Computed values

Crystal & Symmetry & Case & Method & Remark & Calculated bandgap energy [eV] & experiment \\
\hline
orthorhombic F6NO2P & Cmmm, orthorhombic & - & rVV10 & - & 2.9 & - \\
rhombohedral Pb3S4SeSn2 & R3m, rhombohedral & - & optB88-vdW & doubtful: the gap is so narrow that the bands may be crossed or inverted & 0.1 & - \\
wurtzite CdO & - & +2% uniaxial strain along [1-100], other dimensions held & HSE06 hybrid DFT & - & 0.9 & unstrained CdO (Fm-3m): optical gap 2.3 eV (direct) \\
La4YSi2O12 & Cm & - & HSE06 hybrid DFT & - & 0.0 & - \\
cubic diamond (C) & - & - & HSE06 hybrid DFT & - & 5.3 & band gap 5.5 eV (diamond) \\
monoclinic Be2Cd2HgS6Zn & Cm, monoclinic & - & DD-r²SCANH & - & 2.8 & - \\
trigonal AlAs3BGa & P3m1, trigonal & - & LC-ωPBE & - & 5.8 & - \\
rhombohedral Cl6GeLi2Pb & R3, rhombohedral & - & DFT (PBEsol) & - & 3.5 & - \\
trigonal Cu2HfP2 & P-3m1, trigonal & - & HSE03 & - & 0.0 & - \\
tetragonal CsLiO & P4/nmm, tetragonal & - & B3PW91 & - & 3.3 & - \\
tetragonal La2MnO4 & I4/mmm, tetragonal & - & AM05+U & - & 0.2 & - \\
orthorhombic GaO & Immm, orthorhombic & at 8 GPa & HLE16 & - & 3.0 & - \\
rhombohedral Cd3S4SeZn2 & R3m, rhombohedral & - & DFT (PBEsol) & - & 0.7 & - \\
orthorhombic Li3PSe4 & Pmn21, orthorhombic & at 1.5 GPa & HSE06 hybrid DFT & - & 2.9 & - \\
rock-salt CdS & - & +1% uniaxial strain along [110], other dimensions held & GW (G0W0@r²SCAN) & - & 1.2 & unstrained CdS (hexagonal (greenockite)): band gap 2.42 eV (direct) \\
orthorhombic As2S3 & Pnma, orthorhombic & - & rVV10 & - & 1.1 & As2S3 (monoclinic alpha (orpiment), P21/c): band gap 2.7 eV (optical absorption) \\